Simulation summary

C2Hf3In2Ti (space group P3m1) | r2SCAN meta-GGA | bulk modulus B: 137 GPa
Ag4Cd8La (space group I4/mmm) | r2SCAN+rVV10 | bulk modulus B: 79 GPa
Gd2PdSb4 (space group P-4m2) | r2SCAN meta-GGA | bulk modulus B: 70 GPa
Dy3Er2S6 (space group C2/m) | r2SCAN meta-GGA | bulk modulus B: 83 GPa
Ba3PtZn2 (space group Pnma) | r2SCAN meta-GGA | bulk modulus B: 16 GPa
AlAuLi (space group P-6m2) | r2SCAN meta-GGA | bulk modulus B: 66 GPa
ScVO4 (scandium vanadate) (space group Cmcm) | r2SCAN meta-GGA | bulk modulus B: 91 GPa; vs expt.: ScVO4 (zircon, I41/amd): bulk modulus = 178 GPa (300 K, high-pressure powder XRD)
Ca2O4Zr (space group Pbam) | r2SCAN meta-GGA | bulk modulus B: 134 GPa
LaRuSi (space group P4/nmm) | r2SCAN+rVV10 | bulk modulus B: 77 GPa
YZrGe (space group P4/nmm) | r2SCAN+rVV10 | bulk modulus B: 89 GPa
Pd5Se2 (space group C2/c) | r2SCAN meta-GGA | bulk modulus B: 128 GPa
Co8Fe (space group I4/mmm) | r2SCAN meta-GGA | bulk modulus B: 205 GPa